Calculated properties

* SrPbHfTiO6 (Pmmm): SevenNet-0+D3(BJ) (machine-learned potential) (remark: doubtful: the cell and its end members may not have kept one structure) formation energy referenced to the P4/mmm phases of Sr2HfTiO6 and Pb2HfTiO6 -2.961 meV/atom
* nickel oxide (Fm-3m): revPBE (remark: not the ground state) DOS within ~0.2 eV of EF 0.442 states/eV per atom, mean carrier speed at the Fermi energy 2.659 10⁵ m/s, spin polarization near the Fermi level 14.15 %, highest spin moment of any atom 1.526 μ_B [experimental value: ordered moment 2.2 μB (for Ni, 300 K, magnetic X-ray scattering)]
* ordered PbS0.8Se0.2 (Immm): PET-OMAD-S (machine-learned potential) lowest optical phonon frequency at Γ (imaginary shown as negative) 31.23 cm^-1
* NbSSe (R3m): r2SCAN meta-GGA (remark: doubtful) DOS within ~0.4 eV of EF 0.676 states/eV per atom
* ordered Hg0.5Zn0.5O (R3m), N-for-O substitution (4-fold site), 7.14% N: DFT (PBE) (remark: doubtful: the moment doesn't fit the electron count, so bands are partly filled on this k-mesh) net magnetic moment of the simulation cell (spin only) 0.868 μ_B, highest spin moment of any atom 0.140 μ_B
* MgBe3O4 (P3m1), (11-20) facet, 7.2 Å film: HSE06@PBE calculated minimum direct energy gap 5.548 eV
* ordered Mg0.25Hg0.25Zn0.5S (Pm): r2SCAN meta-GGA density 4.604 g/cm3, average nearest-neighbor distance 2.372 angstrom, mean nearest-neighbour (NN) distance of mercury for a coordination number of 4 2.529 angstrom, mean nearest-neighbour (NN) distance of magnesium for a coordination number of 4 2.426 angstrom
* ordered SbOBr0.5I0.5 (P4mm), two-dimensional crystal, 1 layer: DFT-LDA cleavage energy 0.17 J m-2
* Ta2NbVO10 (Pm): HSE06 hybrid DFT (remark: doubtful: it includes the strain energy of another functional's geometry) formation energy referenced to the P2/m phases of TaNbO5 and TaVO5 17.72 meV/atom
* cubic barium stannate, La-for-Ba substitution, 1 in 8: TPSS calculated widest gap in the density of states around EF 1.142 eV, calculated E_LUMO − E_HOMO 0.000 eV [experimental value: BaSnO3 (cubic perovskite, Pm-3m): band gap 2.99 eV (single crystal, 298 K, indirect, melt-grown, undoped, optical absorption)]
* ordered GeS0.25Se0.75 (Pmc2_1), two-dimensional crystal, 2 layers: rev-vdW-DF2 (remark: doubtful) electron affinity 3.76 eV
* Ti3Co3GeSi2 (P31m), Ni-for-Si substitution, 1 in 6: RPBE (remark: doubtful: the average over energy may be far from the value at the Fermi level itself, and can even change the other way) DOS within ~0.4 eV of EF 0.749 states/eV per atom